DFT results

monoclinic trivanadium tetrasulfide (space group #12), spin polarization neglected; r2SCAN; volume 15.1 Å³/atom [experiment: V3S4 (C2/m): volume 15.62 Å³/atom (diffraction)]
monoclinic MgCdV2O6 (space group #11); r2SCAN; formation energy -2.45 eV/atom
trigonal Ba2SF2 (space group #164); HSE06; calculated least direct gap 4.63 eV; density 4.58 g/cm³; energy above competing phases 17 meV/atom
monoclinic AgVF7 (space group #11); r²SCAN+U; magnetic moment 0.02 μB/atom
monoclinic Na2CrF4 (space group #14); r²SCAN+U; calculated least direct gap 2.58 eV
monoclinic KCrBr3 (space group #14); r2SCAN; density 3.76 g/cm³; energy above competing phases -13 meV/atom; cohesive energy 3.08 eV/atom
monoclinic CuH2F4 (space group #14); r²SCAN+rVV10; magnetic moment 0.00 μB/atom
orthorhombic TlFe2F7 (space group #46); r²SCAN+U; calculated least direct gap 3.22 eV
Rb2Te5 (space group Cmcm); HSE06; calculated band gap 0.66 eV
Pa2Os2Sn (space group P4/mbm); r2SCAN; formation energy -0.44 eV/atom
orthorhombic europium(II) metaborate (space group #41); r2SCAN (remark: the magnetic order is undecided); magnetic moment 1.00 μB/atom
orthorhombic Mg2CdWN4 (space group #31); r2SCAN; volume 13.6 Å³/atom
cubic Li2NiH6 (space group #225); HSE06; calculated band gap 3.26 eV
monoclinic LiFe3O5 (space group #4); r²SCAN+U; magnetic moment 0.00 μB/atom
orthorhombic Fe3VO6 (space group #33), transition: Curie; r²SCAN+U fit to orders; Curie-Weiss temperature by the fit to orders -1099 K
trigonal Tl2CdF4 (space group #164); HSE06; calculated least direct gap 4.31 eV